Simulation summary

According to r2SCAN, HfTaAl4 in F-43m (with the lattice vectors of HfZrAl4) has an electronic DOS in a window of about ±0.2 eV centered on the Fermi energy of 0.466 states/eV per atom, a direction-averaged Drude plasma frequency of 4.147 eV and a bulk resistivity × MFP, directional mean of 16.66 10⁻¹⁶ Ω m².
According to r2SCAN, villiaumite (sodium fluoride) (-1.5% equibiaxial strain in (111)) has an energy difference ΔE with respect to the unstrained lattice of 1.975 meV/atom and a mean in-plane normal stress in the tension-positive convention of -1.566 GPa.
According to PBEsol+DMFT, TiW3 in Immm has a largest local d moment surviving at long times in the paramagnet of 0.102 Bohr magnetons, a largest instantaneous d-shell moment m_inst of 1.585 Bohr magnetons and a QP mass enhancement of 1.051.
At the r2SCAN level, MgCdGe2P3As in P1 (+1.5% axial strain in the [010] direction) shows an average volume per atom of 23.0 Å³/atom.
At the PBEsol+DMFT level, ZrCo2Sb2 in I4/mmm shows a largest local d moment surviving at long times in the paramagnet of 0.365 Bohr magnetons, a largest instantaneous d-shell moment m_inst of 1.355 Bohr magnetons and a QP mass enhancement of 1.620.
At the PBEsol level, Ba2AgP in R3m (remark: doubtful) shows a hole eff. mass (directional harmonic avg.) of 0.900 m_0.
According to PET-OMAD-S (machine-learned potential), LaY2AlN in P4/mmm has a B_0 of 77 GPa.
At the r2SCAN level, RbK2F3 in Immm shows a highest phonon frequency at q = 0 for the cell used in the calculation of 315.7 1/cm.
According to r2SCAN, In2GaAlP4 in Cm has a calculated density of 4.063 g cm⁻³, a mean nearest-neighbour distance of 2.411 Å, a lattice constant a of 13.37 Å, a lattice parameter b of 4.019 Å, a c-axis length of 6.956 Å and a β angle of the conventional unit cell of 100.0 deg.
According to PBEsol, NaKTe in F-43m has an average volume per atom of 38.2 Å³/atom. In the lab, NaKTe (Pnma) shows a volume of 33.78 Å³/atom (diffraction).
According to HSEsol, HfV2WN4 in Pmm2 (with the lattice vectors of HfNb2WN4) has an electronic DOS in a window of about ±0.2 eV centered on the Fermi energy of 0.162 states/eV per atom.
According to r²SCAN+D3(BJ), Fr2AsOCl4F in I4mm has an electron effective mass m* of 0.88 m_0.
At the r2SCAN level, LuDyO4 in Cm shows an average volume per atom of 12.6 Å³/atom.
At the BEEF-vdW level, In6GaAs7 in R3m shows a calculated bandgap of 0.00 eV.
According to HSE06, germanium disulfide (GeS2) in I-42d (-1.2% equibiaxial strain in (110)) has a lattice constant a of 5.730 Å, a c-axis length of 8.904 Å, a calculated density of 3.107 g cm⁻³, a mean nearest-neighbour distance of 2.222 Å, a shortest Ge nearest-neighbour distance of 2.222 Å and a longest Ge–neighbour distance in the first coordination sphere of 2.224 Å. As measured, unstrained GeS2 (II, I-42d) has a = 5.48, c = 9.14 Å. As measured, unstrained GeS2 (orthorhombic, Fdd2) has a density of 2.94 g/cm³ (single crystal).
At the HSE06 level, AuAg2Zn in P4/mmm shows an electronic DOS in a window of about ±0.2 eV centered on the Fermi energy of 0.291 states/eV per atom and an average Fermi velocity of 11.10 10⁵ m/s.
According to r2SCAN, Li4CuNCl2 in Immm has a formation energy from the elements of -1.19 eV/atom.
At the HSE06+BSE level, BaB2SnO6 in R-3 shows a lowest direct exciton binding energy of 0.947 eV and a refractive index n at 589 nm with electron-hole interaction of 1.847.
According to PBEsol, BaCdPt2Ga in I-4m2 (remark: doubtful: it relaxed to a cell whose proportions differ from the given one's by over 8%) has a calculated bandgap of 0.00 eV.
According to PET-OMat-S (machine-learned potential), Rh2CdIn in P4/mmm has an average volume per atom of 16.9 Å³/atom.
According to MACE-MPA-0 (machine-learned potential), W2IrCo in I4/mmm has an average volume per atom of 14.1 Å³/atom.
According to r2SCAN, Zr2PtCuAl4 in Amm2 has an average volume per atom of 16.7 Å³/atom.
At the r2SCAN level, MgTiZnGa in Pmmm (remark: without LO-TO splitting) shows a highest-frequency Γ mode without LO–TO splitting of 327 1/cm.
At the r2SCAN level, TaIrSi2 in Pmc21 shows an average volume per atom of 14.5 Å³/atom.
At the r2SCAN level, MnCo2Sn3 in Cmmm (+2% equibiaxial strain in (100)) shows a net magnetization of 0.99 Bohr magnetons per atom.
At the HSE06 level, AuIn2 in P4/mmm shows a calculated bandgap of 0.00 eV. Experimentally, AuIn2 (Fm-3m) has a band gap of 0 eV (a metal, no gap).
At the r2SCAN level, Ca3SeC3 in Cmmm (uniaxially strained by +1.5% along [010], zero transverse strain) shows a lowest q = 0 optical phonon frequency ν_opt (minus sign if imaginary) of 61.14 1/cm.
At the LDA level, MgHg4STe4 in I-4m2 (remark: without LO-TO splitting) shows a highest-frequency Γ mode without LO–TO splitting of 283 1/cm.
According to PBEsol, ordered Ba0.5Ca0.5F in R-3m (+1.6% axial strain in the [11-20] direction) has a lowest q = 0 optical phonon frequency ν_opt (minus sign if imaginary) of 105.1 1/cm.
According to PET-OMAD-S+D3(BJ) (machine-learned potential), W2Se3Te in P-6m2 has a B_0 of 72 GPa.
According to DD-RSH-CAM, Ga2AlAs3 in I-4m2 (+1% equibiaxial strain in (001)) has a calculated bandgap of 1.53 eV.
At the PBEsol level, Sc2SbBi in P63/mmc shows a lowest q = 0 optical phonon frequency ν_opt (minus sign if imaginary) of 57.94 1/cm.